DFT results

Ru8FePt7Bi8 (Fm-3m) was studied in PBE, where its magnetic moment per atom equals 0.00 Bohr magnetons per atom.
Sr2MnFe2O6 (C2/m) was studied in r2SCAN, where its magnetic moment per atom equals 1.18 Bohr magnetons per atom.
Within PBEsol, a two-dimensional (2D) nanosheet of GeCrTe3 (+4% biaxial strain in its plane) is found to have a magnetic moment per atom of 0.60 Bohr magnetons per atom.
Within PBE, HfVO4 (Pc) (on the lattice of HfWO4) is found to have a magnetic moment per atom of 0.17 Bohr magnetons per atom.
CaCuFeF6 (P-31c) was studied in PBE+U, where its magnetic moment per atom equals 0.00 Bohr magnetons per atom.
PdNi3 (Cmmm) was studied in PBE, where its magnetic moment per atom equals 0.59 Bohr magnetons per atom. As measured, Ni0.75Pd0.25 (alloy, Fm-3m) has a saturation moment per atom of 0.59 μB.
Within r2SCAN, Cs4FeGe2O7 (P-1) is found to have a magnetic moment per atom of 0.29 Bohr magnetons per atom.
CoPtNi (Imm2) (+1.5% uniaxial strain along [100]) was studied in PBE, where its magnetic moment per atom equals 0.97 Bohr magnetons per atom.
Within PBE+U, VTiO3 (Pm-3m) (at 4 GPa) is found to have a magnetic moment per atom of 0.60 Bohr magnetons per atom.
LaFeSc2O6 (I-42m) was studied in r2SCAN (remark: not the ground state), where its magnetic moment per atom equals 0.50 Bohr magnetons per atom.
Within LDA, Mn2PdSSe2 (P3m1) (on the lattice of Mn2NiSSe2) is found to have a magnetic moment per atom of 1.22 Bohr magnetons per atom.
La2AlRuSe6 (P4/mmm) was studied in LDA, where its magnetic moment per atom equals 0.13 Bohr magnetons per atom.